| crystal | symmetry | system | method | remark | result | experiment |
|---|---|---|---|---|---|---|
| VHf3S4Se4 | P-3m1 | - | PBE+D3(BJ) | - | density of states within about 0.4 eV of the Fermi level 0.266 states/eV per atom; spin polarisation near the Fermi level 55.63 %; largest spin moment on one atom 1.193 μB | - |
| Ag2AlGaSe4 | Aem2 | - | SevenNet-l3i5 (machine-learned potential) | - | volume 25.9 Å³/atom | - |
| copper aluminum ditelluride (CuAlTe2) | R-3m | - | PET-OMAD-S (machine-learned potential) | - | lowest optical phonon at the zone centre (negative if imaginary) 57.70 cm⁻¹ | - |
| MnFe2Al | I4/mmm | - | PBEsol | - | bulk modulus 227 GPa | - |
| rock-salt NaBr | Fm-3m | +4.5% biaxial strain in the (001) plane, other dimensions held | PBE | - | theoretical smallest direct gap 3.954 eV | unstrained NaBr (rock-salt, Fm-3m): band gap = 7.5 eV (approximate) |
| Heusler MnNi2Ge | - | [001] axis strained uniaxially by -1.5% | PET-OMat-S (machine-learned potential) | - | energy relative to the unstrained cell -0.145 meV/atom; uniaxial stress, positive in tension 0.226 GPa | - |
| CaTiMoO6 | P312 | [0001] axis strained uniaxially by -2% | r²SCAN | - | volume 12.5 Å³/atom | - |
| YSc2InN4 | P2/m | under biaxial strain of +3.6% in the (001) plane, other dimensions fixed | PBEsol | - | electron effective mass 0.29 m_e | - |
| TiSnTaS6 | - | freestanding sheet, strained +2.4% along both in-plane axes | PBEsol | doubtful | work function 5.82 eV | - |
| Nb8Al2C3N3 | P-3m1 | - | PBE | - | density 7.103 g/cm³; mean distance to the nearest neighbour 2.265 Å; lattice constant a 3.113 Å; lattice constant c 24.38 Å; mean distance from the Nb site to its first shell of neighbours 2.206 Å | - |
| CdHgS2 | P3m1 | -1% uniaxial strain along [0001] | PBE | - | volume 26.6 Å³/atom | - |
| Zn2SnSiO6 | R3 | - | PBE | - | elastic constant C13 42.07 GPa; elastic constant C33 176.1 GPa; elastic constant C44 10.54 GPa; Poisson's ratio (Hill average) 0.373 | - |
| MgCo2O3 | P3m1 | - | LDA+U | not the ground state | electron effective mass 0.24 m_e | - |
| NiCuZn2 | Pmmm | (010) in-plane biaxial strain of -1.2% | PBEsol | - | theoretical band gap 0.00 eV | - |
| SnGe5Te3Se3 | - | sheet | PBE+SOC | - | theoretical band gap 0.59 eV | - |
| BiIn2SbTe6 | R3m | (001) in-plane biaxial strain of +1% | PBE+D3(BJ) | - | energy relative to the unstrained cell 1.111 meV/atom; mean in-plane stress, positive in tension 0.560 GPa | - |
| cadmium metastannate (CdSnO3) | R32 | (0001) in-plane biaxial strain of -3% | HSE06 | - | theoretical smallest direct gap 2.207 eV | unstrained CdSnO3 (Pnma): band gap = 3.0 eV (powder) |
| Sc8P3I3 | C2/m | - | r²SCAN | - | volume 23.8 Å³/atom | - |
| Fe2Co3Ni3 | Pmmm | under biaxial strain of +4.5% in the (001) plane, other dimensions fixed | MEAM (force field) | - | energy relative to the unstrained cell 56.19 meV/atom; mean in-plane stress, positive in tension 15.82 GPa | - |
| ScAlN2 | Cm | - | SevenNet-0 (machine-learned potential) | doubtful: it relaxed to a cell whose proportions differ from the given one's by over 8% | volume 12.0 Å³/atom | - |
| gamma-copper(I) iodide | - | (111) in-plane biaxial strain of -1% | RPBE+U | - | electron effective mass 0.20 m_e | unstrained CuI (F-43m): electron mass = 0.3 m_e (from emission band temperature shift, exciton-electron collision emission) |
| h-boron nitride | - | (0001) in-plane biaxial strain of -3% | GFN1-xTB (tight binding) | doubtful | hole mass (harmonic mean over directions) 1.180 m_e | - |
| NaZnO4 | P2/m | [010] axis strained uniaxially by +1.5% | LDA | - | density of states within about 0.2 eV of the Fermi level 0.733 states/eV per atom; energy relative to the unstrained cell 0.732 meV/atom; uniaxial stress, positive in tension 1.128 GPa | - |
| Ba3PbTi2O9 | P4mm | at 15 gigapascals | r²SCAN | - | electron effective mass 0.33 m_e | - |